DFT results

According to HSE06, Ga3AlP2Sb2 (R3m) has a calculated Eg^dir of 0.297 eV.

At the HSE06 level, the Li-Y-Au-Tl compound LiYAuTl (F-43m) shows a calculated Eg^dir of 1.255 eV.

According to HSE06, Mg3ZnO4 (P4/nmm) (-2.25% biaxial strain in the (001) plane) has a calculated Eg^dir of 5.476 eV.

At the HSE06 level, the gallium aluminum nitride Ga2AlN3 (Imm2) (ε_biax = -1% in the (001) plane) shows a calculated Eg^dir of 3.816 eV. Experimentally, Ga2AlN3 (alloy, P63mc) has a band gap of 4.09 eV (film, photoluminescence peak).

According to MN15, zinc-blende cadmium selenide ([111] axis strained uniaxially by +3%) has a calculated Eg^dir of 2.363 eV. Measurements on unstrained CdSe (zincblende, F-43m) find a band gap of 1.7 eV (300 K).

According to sX-LDA, the sodium silver selenide NaAgSe (F-43m) has a calculated Eg^dir of 0.988 eV.

At the HSE06 level, CdO (P3m1) shows a calculated Eg^dir of 1.018 eV. Experiment gives CdO (phase not stated) a smallest direct gap of 2.28 eV (100 K, thermoreflectance).

At the HSE06 level, Mg3ZnSe4 (Amm2) shows a calculated Eg^dir of 3.049 eV and a hole effective mass (harmonic mean over directions) of 0.448 m₀.